First-principles data

According to PBE, PdCo2 (P-3m1) has a net magnetization of 1.26 μ_B/atom.
According to AM05, pyrophanite (manganese titanate) (biaxially strained by -1.5% in the (0001) plane) has a net magnetization of 0.00 μ_B/atom.
At the PBEsol level, Co6Ge2Si (P-6) shows a net magnetization of 0.61 μ_B/atom.
At the PBEsol level, wurtzite manganese mononitride shows a net magnetization of 0.62 μ_B/atom.
At the PW91 level, AuMnC2O6 (R-3) shows a net magnetization of 0.40 μ_B/atom.
At the r²SCAN level, Mn4Hg3Pd (Im-3m) shows a net magnetization of 0.00 μ_B/atom.
According to PBEsol, BaSrFeBiO6 (F-43m) (remark: not the ground state) has a net magnetization of 0.29 μ_B/atom.
At the PBEsol level, pyrochlore Y2Mn2O7 (biaxially strained by -1.5% in the (001) plane) shows a net magnetization of 0.55 μ_B/atom. In experiments on unstrained Y2Mn2O7 (Fd-3m), the saturation moment per atom is 0.4818 μB (powder, 5 K, magnetization versus field).
At the LDA level, PbCrSi (C2) shows a net magnetization of 0.60 μ_B/atom.
At the PBE level, Y2CoP3 (P6/mmm) shows a net magnetization of 0.00 μ_B/atom.
According to RPBE, Ba2LaRuO6 (R-3) (remark: not the ground state) has a net magnetization of 0.30 μ_B/atom.
At the PBEsol level, TaRuAlCo (Pmmm) (lattice fixed to that of TaRuIrCo) shows a net magnetization of 0.00 μ_B/atom.
At the LDA level, TiGe (R-3m) (on the lattice of PbGe) shows a net magnetization of 0.39 μ_B/atom.
According to PBE, PtPd2Ni (Pmm2) has a net magnetization of 0.42 μ_B/atom.
At the LAK level, TiVS4 (P-3m1) shows a net magnetization of 0.16 μ_B/atom.
According to PBEsol, Ir2Co3Ni (C2/m) has a net magnetization of 0.90 μ_B/atom.
According to PBEsol, a 2D slab of cobalt(II) bromide (in-plane εxx = εyy = -1.5%) has a net magnetization of 0.98 μ_B/atom.
According to r²SCAN, K2NiSi2O6 (Fdd2) has a net magnetization of 0.18 μ_B/atom.
At the PBE+U level, Y2Ag3CrF12 (P3) shows a net magnetization of 0.17 μ_B/atom.
According to SCAN, MnCdSb2S2 (Pm) has a net magnetization of 0.47 μ_B/atom.
According to PBEsol, ScMn2AlC (P4/mmm) (spins ferromagnetic) has a net magnetization of 0.49 μ_B/atom.
According to PBE+U, GdCr4Al8 (I4/mmm) has a net magnetization of 0.00 μ_B/atom.
At the r²SCAN level, MgFe3Se4 (P-4m2) (spins alternating (110) planes) shows a net magnetization of 0.00 μ_B/atom.
According to WC, RhCo2 (P-3m1) has a net magnetization of 1.14 μ_B/atom.